First-principles data

With DFT-HSE06, we obtain for Mn3Al (Fm-3m) (remark: not the ground state; doubtful; without LO-TO splitting) a top zone-centre optical mode of 266 1/cm.

With MACE-MPA-0 (machine-learned potential), we obtain for tetragonal Y2RuAl (P4/mmm, no. 123) (remark: without LO-TO splitting) a top zone-centre optical mode of 208 1/cm.

Calculations on monoclinic SnGeSi6 (Pm, no. 6) (shear strain of +2.25% between the [100] and [001] directions) with DFT-PBEsol (remark: without LO-TO splitting) yield a top zone-centre optical mode of 491 1/cm.

Calculations on tetragonal Sn3Si7 (I-4m2, no. 119) with GFN1-xTB (tight binding) (remark: without LO-TO splitting) yield a top zone-centre optical mode of 435 1/cm.

With PET-OMat-S (machine-learned potential), we obtain for fluorite-type lutetium dihydride (Fm-3m, no. 225) (remark: without LO-TO splitting) a top zone-centre optical mode of 1185 1/cm. In experiments on LuH2 (Fm-3m), the highest zone-centre phonon is 1200 cm⁻¹ (powder, Raman spectroscopy).

Calculations on NiAs-type palladium monotelluride ((10-10)-plane biaxial strain: +2.4%) with DFT-r2SCAN (remark: without LO-TO splitting) yield a top zone-centre optical mode of 149 1/cm.

With DFT-HSE06, we obtain for La2BiO2 (I4/mmm) (+2.25% shear strain between [001] and [100]) (remark: without LO-TO splitting) a top zone-centre optical mode of 440 1/cm.

Calculations on trigonal InAlN2 (P3m1, no. 156) (2 GPa) with DFT-r2SCAN (remark: without LO-TO splitting) yield a top zone-centre optical mode of 738 1/cm.